First-principles data

* ZrPt5Zn4 (space group P4/mmm, tetragonal), (110) facet, 6.1 Å film: DFT-LDA (remark: doubtful) DOS within ~0.2 eV of EF 0.371 states/eV per atom
* ZrSSe (space group P3m1, trigonal), N_Se (site 5 of 5), 1 in 15: HSE06+D3(BJ) (remark: doubtful) theoretical max. energy gap near EF 0.937 eV; vs lab value: ZrSSe (P-3m1): band gap 1.46 eV (single crystal, n-type, approximate)
* ordered SrAu2In0.5Ga1.5 (space group P-4m2, tetragonal), neutral v_Au (site 3 of 3), 30-atom cell: r²SCAN+SOC DOS within ~0.4 eV of EF 0.435 states/eV per atom
* 4H-SnS2, Zn_Sn, 1 in 8: r²SCAN+rVV10 cell length a 3.657 Å, c-axis lattice parameter 11.58 Å, average of the 6 shortest interatomic distances from the doping site 2.504 Å, relative change in volume per atom -3.285 %
* Mg2La2Bi2O (space group I4/mmm, tetragonal): TM DOS within ~0.4 eV of EF 0.456 states/eV per atom
* ordered MnAl2.5Ga0.5 (space group Cmmm, orthorhombic): BLYP DOS within ~0.4 eV of EF 0.407 states/eV per atom, spin polarization near EF 13.46 %, maximum atom-resolved spin moment 1.870 μ_B
* CaMgAu2 (space group R-3m, rhombohedral), (11-20) facet, 9.3 Å film: MGGAC DOS within ~0.2 eV of EF 0.426 states/eV per atom
* In5P2As3 (space group I-4m2), (100) surface, 8.5 Å film: r²SCAN+D4 surface energy σ 0.7 J/m2
* Rh4Ni (space group I4/m, tetragonal): r2SCAN meta-GGA DOS within ~0.4 eV of EF 1.472 states/eV per atom
* Pt9InSn2 (space group P4/mmm, tetragonal), neutral v_Sn, 24-atom cell, from the pure elements: HSE06 hybrid DFT (remark: doubtful: it includes the strain energy of another functional's geometry) formation enthalpy 3.6 eV
* VIr7 (space group Fm-3m, cubic), neutral N_i, 32-atom cell: optB86b-vdW DOS within ~0.4 eV of EF 0.780 states/eV per atom
* MgLa3Y2 (space group P4/mmm, tetragonal): r2SCAN meta-GGA DOS within ~0.2 eV of EF 1.327 states/eV per atom
* Hg2SO4 (space group P2/c, monoclinic), neutral v_Hg, 28-atom cell, from the pure elements: MACE-MPA-0+D3(BJ) (machine-learned potential) formation enthalpy 2.2 eV
* In2AlF6 (space group C2/m), O substituting for F (2-fold site), 4.17% O: WC DOS within ~0.4 eV of EF 0.030 states/eV per atom
* Ti2Mo6Al (space group C2/m): DFT-LDA (remark: doubtful: it includes the strain energy of another functional's geometry) ΔHf -0.1 eV per atom
* rock-salt GeSe (space group Fm-3m): rev-vdW-DF2 average volume per atom 22 Å³/atom; vs lab value: GeSe (Pnma): volume 22.57 Å³/atom (diffraction)